Computed values

[SevenNet-0 (machine-learned potential)] AlGaBAs₃ (P3m1, trigonal), -0.8% (0001) biaxial strain: frequency of the lowest Γ-point optical mode (negative values denote imaginary frequencies) = 60.74 cm^-1
[MACE-MPA-0 (machine-learned potential)] Ga₄O (P4̄3m, cubic) (remark: doubtful: it includes the strain energy of another functional's geometry): E_form = -0.42 eV per atom
[PET-MAD-S 1.6 (machine-learned potential)] In₅PS₄Cl₂ (Amm2, orthorhombic): E_form = -0.57 eV per atom
[rSCAN] WC-type NbN: mean atomic volume = 10.8 Å3/atom [expt.: volume = 10.44 Å³/atom (diffraction)]
[PBEsol] ThSbSe (P4/nmm, tetragonal): theoretical band-gap energy = 0.00 eV
[r2SCAN] Ga₃Au (Amm2, orthorhombic), strained +4.5% in shear between [010] and [100]: D(E) averaged from about 0.2 eV below to about 0.2 eV above E_F = 0.342 states/eV per atom, mean carrier speed at the Fermi energy = 10.75 10⁵ m/s
[PBEsol] TaHfSi₄ (F222, orthorhombic): D(E) averaged from about 0.2 eV below to about 0.2 eV above E_F = 0.234 states/eV per atom
[r2SCAN] IrPdSi2 (Pmn21), +1.5% biaxial strain in the (001) plane: unit cell dimension a = 3.562 Å, b lattice parameter = 5.530 Å, cell parameter along the c axis = 5.993 Å, theoretical density = 9.982 g/cm3, ⟨d_NN⟩ = 2.402 Å, shortest Ir–neighbor distance in the first coordination shell = 2.414 Å
[GW (G0W0@PBEsol)] NaYAsBr (R3m), -2% biaxial strain in the (0001) plane: theoretical lowest direct bandgap = 2.854 eV
[PBE] rock-salt CdTe (Fm-3m): mean atomic volume = 28.8 Å3/atom [expt.: CdTe (F-43m): volume = 34.01 Å³/atom (diffraction)]
[PBE] CuSrBaO₃ (Imm2, orthorhombic), -1% (001) biaxial strain: ΔE vs. the undeformed cell = 1.643 meV/atom, average in-plane stress (tensile positive) = -1.514 GPa
[PBE] LiCo2O4 (P2/m): D(E) averaged from about 0.2 eV below to about 0.2 eV above E_F = 0.553 states/eV per atom, spin polarization near the Fermi level = -89.38 %, highest spin magnetic moment among all atomic sites = 0.442 Bohr magnetons